Calculated properties

When Sc2ZnSnO6 [P-6m2] (on the lattice of Sc2CdSnO6) is calculated with DFT (PBEsol), the mean nearest-neighbor separation is 2.057 Å and the average nearest-neighbor distance at the 3-coordinate Zn site is 2.037 Å. When KCoZrF7 [Cmcm, no. 63] is calculated with r2SCAN meta-GGA, the highest spin magnetic moment among all atomic sites is 2.770 Bohr magnetons. When tungsten(VI) sulfide (WS3) [Pm-3m, no. 221] (+1.5% biaxial strain in the (001) plane) is calculated with GFN1-xTB (tight binding), the theoretical bandgap energy is 0.0 eV. We ran rev-vdW-DF2 on a two-dimensional crystal of GeSb2Se4 (-1% uniaxial strain in its plane, at right angles to a shortest lattice vector) (remark: doubtful) and found that its VBM depth below vacuum is 5.0 eV. We ran DFT (PBEsol) on Ga3As2P [P3m1, no. 156] and found that its theoretical bandgap energy is 0.8 eV. We ran DFT (PBE) on ordered Nb0.5Ta0.5C [P4/mmm, no. 123] (remark: without LO-TO splitting) and found that its highest Γ-point phonon frequency is 596 cm-1. We ran DFT-LDA on TiAl3O6 [R3, no. 146] (remark: doubtful: it includes the strain energy of another functional's geometry) and found that its E_form is -3.3 eV atom⁻¹. When a two-dimensional crystal of TiSnSSe3 (+2% uniaxial strain along a shortest lattice vector) is calculated with r2SCAN meta-GGA (remark: doubtful), the strain-induced change in total energy is 3.446 meV per atom. We ran DFT (PBEsol) on SnGe2Se2Te [P3m1, no. 156] and found that its theoretical bandgap energy is 0.4 eV. We ran PBE0@PBE on Zn5Ge3O8 [Cm, no. 8] and found that its theoretical smallest direct gap is 1.865 eV. When LaZn2InAs [P4/nmm] is calculated with DFT (PBE), the theoretical bandgap energy is 0.0 eV. We ran MACE-MPA-0 (machine-learned potential) on Sc3AlO6 [Cm, no. 8] and found that its V/N is 12 Å3/atom. We ran PET-OMAD-S (machine-learned potential) on WNb2SnS8 [C2/m, no. 12] and found that its E_form is -0.8 eV atom⁻¹. We ran PET-OMat-S (machine-learned potential) on a two-dimensional crystal of ordered W0.5Mo0.5O3 (+1.5% biaxial strain in its plane) and found that its strain-induced change in total energy is 5.806 meV per atom and its average in-plane stress (tensile positive) is 3.308 N/m. We ran DFT (PBE) on Hf2Mn3Ni [P6_3/mmc, no. 194] and found that its E_form is -0.3 eV atom⁻¹. When SnZrWSe6 [P3m1] is calculated with DFT-LDA, the electronic DOS in a window of about ±0.2 eV centered on the Fermi energy is 0.240 states/eV per atom. When CoZn5O6 [P3m1] is calculated with rigid-ion Morse (force field) (remark: without LO-TO splitting), the highest Γ-point phonon frequency is 657 cm-1. We ran PBE+D4 on Cd5S3Se2 [R3m] (+0.75% uniaxial strain along [0001]) and found that its hole effective mass (harmonic mean over directions) is 0.270 mₑ, its strain-induced change in total energy is 0.270 meV per atom and its axial stress under uniaxial loading (tensile positive) is 0.458 GPa. When YbZrWO6 [P4mm, no. 99] is calculated with LDA+U (remark: doubtful: the gap is so narrow that the bands may be crossed or inverted; 4f levels left out), the theoretical bandgap energy is 0.1 eV. When Mg2Sn3O5 [R3m, no. 160] (on the lattice of Mg2Zn3O5) is calculated with DFT (PBE), the mean nearest-neighbor separation is 2.112 Å and the average nearest-neighbor distance at the 4-coordinate Sn site is 2.205 Å. We ran DFT (PBEsol) on Sr3Nb2S7 [C2/m, no. 12] (at 1 GPa) and found that its V/N is 23 Å3/atom. We ran DFT (PBE) on ZnGeN2 [R-3m] and found that its elastic stiffness constant C13 is 77.88 GPa, its elastic stiffness constant C33 is 386.2 GPa, its elastic stiffness constant C44 is 37.77 GPa, its VRH Poisson's ratio is 0.311, its polycrystalline longitudinal sound velocity is 6.576 km/s and its aggregate shear-wave velocity VS is 3.441 km/s. When WMoSe4 [P-3m1] (-1.5% biaxial strain in the (0001) plane) is calculated with GFN1-xTB (tight binding) (remark: doubtful: it relaxed to a cell whose proportions differ from the given one's by over 8%), the strain-induced change in total energy is 4.877 meV per atom and the average in-plane stress (tensile positive) is -2.780 GPa. When L12 Pt3Ag is calculated with DFT (PBEsol), the V/N is 15 Å3/atom. As measured, it has a volume of 14.83 Å³/atom (diffraction).